| Crystal | Symmetry | Case | Functional | Remark | Result | measured |
|---|---|---|---|---|---|---|
| CrAl | Imma | (110) surface, 11.0 Å film | GGA-PBEsol | doubtful | ⟨d<sub>NN</sub>⟩ 2.403 Å; slab thickness d between the centres of the outermost atoms 9.869 Å; shortest interatomic distance 2.195 Å | - |
| AgZrPO<sub>5</sub> | C2/c | Ge at the P position, substitution level 1/4 | HSE | - | a-axis length 7.023 Å; cell parameter along the b axis 8.821 Å; unit cell dimension c 7.692 Å; average distance from the dopant site to its 4 nearest neighbors 1.755 Å; volumetric strain based on volume per atom -0.598 % | - |
| Au<sub>3</sub>In<sub>5</sub>Sn (010) | Imm2 | thickness t = 13.9 Å | HSE | - | vacuum work function 4.2 eV | - |
| PdCo<sub>2</sub>Ta<sub>4</sub>Se<sub>12</sub> | - | neutral missing Se atom (site 6 of 6) in a sheet, 38-atom supercell, elemental reference states | MACE-MPA-0 (machine-learned potential) | - | formation energy 2.2 eV | - |
| Ba2Au4Ga3Sb | P-4m2 | Sn substituting for Sb, 1 in 4 | r²SCAN | - | a-axis length 4.778 Å; unit cell dimension c 10.44 Å; average distance from the dopant site to its 4 nearest neighbors 2.772 Å; volumetric strain based on volume per atom -0.220 % | - |
| RhCo4 | R-3m | (10-11) surface, 8.8 Å film | r²SCAN | - | E<sub>surf</sub> 2.4 J m⁻² | - |
| Mn<sub>2</sub>GaGe (110) | I4mm | thickness t = 7.7 Å | r²SCAN | - | net magnetic moment μ 1.8 μ_B/atom | - |
| hexagonal Ta₂WMoP₄ | P-6m2 | niobium-for-tantalum substitution, substituted fraction x = 1/8 | HISS | - | D(E) averaged from about 0.4 eV below to about 0.4 eV above E<sub>F</sub> 0.340 states/eV per atom | - |
| CaMgP<sub>2</sub>Se<sub>6</sub> | R3 | 2D form, layer count 4 | HSE06+D3 | - | ⟨d<sub>NN</sub>⟩ 2.320 Å; separation of the outermost nuclei along the surface normal 24.42 Å; average interlayer distance d 6.969 Å | - |
| ScNiC<sub>2</sub> | - | (100)-oriented film, roughly 8 Å in thickness, outermost Ni sites occupied by Cu | rMS-RPBEl | doubtful | vacuum work function 3.8 eV | - |
| Tl<sub>3</sub>TaS<sub>3</sub>Se | R3m | Cd at the Tl position, substitution level 1/12 | HSE | - | calculated largest spacing between adjacent energy levels near the Fermi level 1.382 eV; calculated gap between the highest occupied and lowest unoccupied levels 0.661 eV; net spin magnetic moment per cell 1 μB; largest local magnetic moment (spin contribution) 0.307 μB | - |
| SrLaAgSe<sub>3</sub> (010) | P2<sub>1</sub>/m | thickness t = 8.5 Å | HISS+SOC | - | calculated band-gap energy 2.7 eV | - |
| MnNiS<sub>2</sub>O<sub>8</sub> | P-3m1 | - | PET-OMat-S (machine-learned potential) | - | average volume per atom 12 Å^3/atom | - |
| TiCu3 | P63/mmc | (0001) surface, 8.3 Å film | HSE | - | D(E) averaged from about 0.2 eV below to about 0.2 eV above E<sub>F</sub> 0.719 states/eV per atom | - |
| TiTa<sub>2</sub>Ge<sub>2</sub> (100) | P4/mbm | thickness t = 6.7 Å | PBEsol+DMFT | - | largest long-lived d-shell local moment in the paramagnetic state 0.263 μB; maximum equal-time d-shell moment 1.626 μB; m*/m<sub>band</sub> 1.085 | - |
| CsCaHCl<sub>2</sub> | P4/mmm | - | PET-MAD-S 1.6 (machine-learned potential) | - | bulk modulus B 27 GPa | - |
| Hf4TiV2N7 | R3m | - | PET-OMat-S (machine-learned potential) | not the ground state | ΔH<sub>f</sub> -1.6 eV/atom | - |
| Cu<sub>2</sub>HgSnS<sub>2</sub>Te<sub>2</sub> | C2 | Mg at the Cu position, substitution level 1/8 | SevenNet-0 (machine-learned potential) | - | energy of substitution -1.6 eV | - |
| low-pressure Mg<sub>3</sub>BN<sub>3</sub> | - | Lu at the Mg position (4-fold site), substitution level 1/24 | AM05+U | doubtful | net spin magnetic moment per cell 0.556 μB; largest local magnetic moment (spin contribution) 0.014 μB | - |
| VMoO<sub>5</sub> | P4/n | - | GGA-PBEsol | - | electron spin polarization in an energy window around E<sub>F</sub> 11.04 %; largest local magnetic moment (spin contribution) 0.179 μB | ordered moment 0.41 μB (for V, 2 K, neutron powder diffraction) |
| alpha-NiMoO<sub>4</sub> | - | Pt at the Mo position (site 1 of 2), substitution level 1/4 | r²SCAN | - | net spin magnetic moment per cell 8 μB; largest local magnetic moment (spin contribution) 1.646 μB | - |
| CsNa2CuS2 | I4/mmm | - | GGA-PBEsol | - | m<sub>h</sub>* (harmonic average over directions) 1.673 m₀ | - |
| Mg<sub>7</sub>ZnO<sub>8</sub> | Cm | neutral missing O atom (site 2 of 8), cell size N<sub>atoms</sub> = 32 | vdW-DF-cx | - | calculated largest spacing between adjacent energy levels near the Fermi level 1.933 eV; calculated gap between the highest occupied and lowest unoccupied levels 1.933 eV | - |
| Nb<sub>2</sub>CSb (11-20) | R-3m | thickness t = 11.4 Å | HSE12s | - | D(E) averaged from about 0.2 eV below to about 0.2 eV above E<sub>F</sub> 0.524 states/eV per atom | - |